BaAuInGe2 (barium gold indium germanide) (space group I-4m2); r²SCAN; volume 24.4 Å³ per atom
CuCd2InSe4 (copper cadmium indium selenide) (space group Cm), (010) in-plane biaxial strain of -1%; GGA-PBEsol; volume 25.8 Å³ per atom
Ir5Pt3 intermetallic (space group P4/mmm); optB88-vdW; volume 15.1 Å³ per atom
TaCoIr2 (space group I-4m2); r²SCAN; volume 14.0 Å³ per atom
B2NP (space group P3m1), +3% biaxial strain in the (11-20) plane; GGA-PBEsol; volume 9.1 Å³ per atom
AgAuGa2Se4 (silver gold gallium selenide) (space group P2/m); PBEsol+D3; volume 27.3 Å³ per atom
VTaNbIr intermetallic (space group F-43m); mBEEF; volume 15.2 Å³ per atom
Sc3GeO (space group Pm-3m); MACE-MPA-0 (machine-learned potential); volume 17.1 Å³ per atom
Ba4P2O (space group Cmce), (001) in-plane biaxial strain of +0.5%; GGA-PBEsol; volume 30.7 Å³ per atom
CdTl4Sb4Se (space group R3m); HSE; volume 35.6 Å³ per atom
Ga2AsSb (space group Cm), +1.5% strain applied along the [100] axis; r²SCAN; volume 25.9 Å³ per atom
Tl2SCl6 (space group Fm-3m); LC-ωPBE; volume 26.7 Å³ per atom
CdPb2S3 (cadmium lead sulfide) (space group Immm), (001) in-plane biaxial strain of +0.8%; WC; volume 24.3 Å³ per atom
Pt2GeSi (space group Fm-3m); SCAN+rVV10; volume 14.4 Å³ per atom
CaMg2Al2Se6 (calcium magnesium aluminum selenide) (space group P1); HSE; volume 28.2 Å³ per atom
Ti4Al3 intermetallic (space group I4/mmm); rSCAN; volume 16.4 Å³ per atom
PdAuNiSn (space group P3m1); HSE; volume 18.1 Å³ per atom
Zr3TiO (zirconium titanium oxide) (space group Pm-3m); PBEsol+U; volume 17.5 Å³ per atom
ScPt2Al3 intermetallic (space group P6/mmm); HSE; volume 16.6 Å³ per atom
Heusler Co2FeSi, (001) in-plane biaxial strain of +0.75%; r²SCAN; volume 11.1 Å³ per atom
beta-molybdenum monoboride, (010) in-plane biaxial strain of +0.5%; HSE; volume 10.2 Å³ per atom [observed: unstrained MoB (I41/amd): volume 10.23 Å³/atom (diffraction)]
ditantalum silicide (space group I4/mcm), (110) in-plane biaxial strain of -2.4%; HSE; volume 15.5 Å³ per atom
Mg2OsRuO8 (magnesium osmium ruthenium oxide) (space group P2); MACE-MPA-0 (machine-learned potential); volume 11.2 Å³ per atom
MnAu5 intermetallic (space group P-62m), at p = 6 GPa; GGA-PBEsol; volume 16.0 Å³ per atom